Within GGA-PBEsol, K2NiF4-type Ba2ZrO4 is found to have a volume of 17 A^3/atom. In experiments on Ba2ZrO4 (I4/mmm), the volume is 17.16 Å³/atom (diffraction).

Within GGA-PBEsol, cubic CaMgAgY [F-43m, #216] is found to have a volume of 25 A^3/atom.

tetragonal HfTiNbZn [P4mm, #99] was studied in GGA-PBEsol, where its volume equals 17 A^3/atom.

pyrite-type SnO2 (+1% uniaxial strain along [111]) was studied in rigid-ion Morse (force field), where its volume equals 11 A^3/atom. Experiment gives unstrained SnO2 (P42/mnm) a volume of 11.92 Å³/atom (diffraction).

Within r²SCAN, monoclinic MgPb2SnTe4 [P2/m, #10] is found to have a volume of 32 A^3/atom.

hexagonal CsCdCl3 [P63/mmc, #194] was studied in GGA-PBEsol, where its volume equals 30 A^3/atom. Experiment gives CsCdCl3 (Pm-3m) a volume of 28.12 Å³/atom (diffraction).

tetragonal Pt3Ni2Ag [P4/mmm, #123] was studied in r²SCAN (remark: doubtful), where its volume equals 14 A^3/atom.

trigonal ZnS [P3m1, #156] (+1% biaxial strain in the (11-20) plane) was studied in Stillinger-Weber (force field), where its volume equals 20 A^3/atom. As measured, unstrained ZnS (4-layer polytype, P63mc) has a volume of 19.81 Å³/atom (diffraction).

NbCuNi6 [Cmmm] (at 2 GPa) was studied in PET-OMat-S (machine-learned potential), where its volume equals 12 A^3/atom.

MgCdSc8Zr2 [I4/mmm] (+1.6% biaxial strain in the (110) plane) was studied in r2SCAN+D3(BJ), where its volume equals 24 A^3/atom.

rhombohedral Pb3Ge11 [R3m, #160] was studied in PET-OMAD-S (machine-learned potential), where its volume equals 26 A^3/atom.

Within SCAN+rVV10, IrRh2Zn [I-4m2] is found to have a volume of 13 A^3/atom.

Within r2SCAN+D3(BJ)-ATM+SOC, ZrIrCu [Cmcm] (at 15 GPa) is found to have a volume of 15 A^3/atom.

NaScSe2 [P-3m1] was studied in MS2, where its volume equals 23 A^3/atom.

AuGaS2 [I-42d] was studied in HSE06, where its volume equals 21 A^3/atom.

SrThBr6 [R-3] (-1% biaxial strain in the (0001) plane) was studied in r²SCAN, where its volume equals 38 A^3/atom.

AlB2-type HfB2 [P6/mmm, #191] (-1.5% uniaxial strain along [11-20]) was studied in TPSS, where its volume equals 10 A^3/atom. In experiments on unstrained HfB2 (P6/mmm), the volume is 9.90 Å³/atom (diffraction).

tetragonal ScCdPt2In2 [P-4m2, #115] was studied in GGA-PBEsol, where its volume equals 21 A^3/atom.

rhombohedral CaMgPH [R-3m, #166] (+1% biaxial strain in the (11-20) plane) was studied in GGA-PBEsol, where its volume equals 18 A^3/atom.

Within GGA-PBEsol, tetragonal GaAlN2 [P4/mmm, #123] (+1.5% uniaxial strain along [100]) is found to have a volume of 9 A^3/atom.

Within SOGGA, tetragonal In2BP3 [I-4m2, #119] (+3% uniaxial strain along [001]) is found to have a volume of 20 A^3/atom.

tetragonal Ba4ZnIn [P4/mmm, #123] was studied in GGA-PBEsol, where its volume equals 42 A^3/atom.

trigonal RbScGeBr6 [P312, #149] was studied in PET-OMat-S (machine-learned potential), where its volume equals 38 A^3/atom.

trigonal V5Mo [P-3m1, #164] (-1.2% biaxial strain in the (0001) plane) was studied in PET-OMAD-S (machine-learned potential), where its volume equals 13 A^3/atom.